First-principles data

| Crystal | Space group | Case | Method | Remark | Result | expt. |
|---|---|---|---|---|---|---|
| orthorhombic TiVGe2Si2 | F222, No. 22 | -0.8% [100] uniaxial strain | PET-OMAD-S (machine-learned potential) | - | ΔE vs. the undeformed cell 0.720 meV/atom; uniaxial tensile stress (negative in compression) -2.123 GPa | - |
| w-BN | - | - | rev-vdW-DF2 | - | calculated minimum direct band gap 8.287 eV | BN (hexagonal (h-BN), P63/mmc): smallest direct gap = 6.45 eV (film, doped, 300 K, photocurrent excitation spectroscopy) |
| monoclinic V2Fe3C2 | C2/c, No. 15 | - | GGA-PBE | - | formation energy -0.2 eV per atom | - |
| FeSe | P63/mmc | - | LDA | - | electronic DOS in a window of about ±0.2 eV centered on the Fermi energy 1.143 states/eV per atom; average Fermi velocity 2.529 10⁵ m/s; spin polarisation near the Fermi level -39.76 %; maximum spin magnetic moment on a single atom 1.765 μ_B | - |
| cubic PbTiO3 | Pm-3m | - | GGA-PBE | - | minimum optical phonon frequency ω_min at the Γ point (imaginary modes negative) -181.3 1/cm | - |
| orthorhombic Rb2Mn5Sb4 | Cmcm, No. 63 | - | GGA-PBE | - | average volume per atom 26 A^3/atom | - |
| FeIr2Ni | P-6m2 | - | GGA-PBE | - | electronic DOS in a window of about ±0.2 eV centered on the Fermi energy 1.075 states/eV per atom; average Fermi velocity 3.209 10⁵ m/s; spin polarisation near the Fermi level 35.97 %; maximum spin magnetic moment on a single atom 1.975 μ_B | - |
| Hf6CO | P312 | - | GGA-PBE | doubtful: it includes the strain energy of another functional's geometry | formation energy -0.9 eV per atom | - |
| orthorhombic CuGaSe2 | Pmn21, No. 31 | under biaxial strain of +2% in the (100) plane | LDA | - | average volume per atom 22 A^3/atom | unstrained CuGaSe2 (I-42d): volume = 21.76 Å³/atom (293 K, diffraction) |
| trigonal Ga2AlN3 | P3m1, No. 156 | P3m1-type order, 17% pairs of dissimilar atoms | PET-MAD-S 1.6 (machine-learned potential) | - | formation energy -1.0 eV per atom | - |
| orthorhombic Sn3C2Ge | Imm2, No. 44 | - | GGA-PBEsol | - | crystal density 6.478 g/cm3; mean nearest-neighbour (NN) spacing 2.259 angstrom; length of lattice vector a 3.753 angstrom; lattice parameter b 11.43 angstrom; cell parameter along the c axis 5.413 angstrom; mean radius of the first coordination shell around the tin site 2.221 angstrom | - |
| TiS2 | P-3m1 | - | LDA | without LO-TO splitting | highest optical phonon frequency at Γ 394 1/cm | - |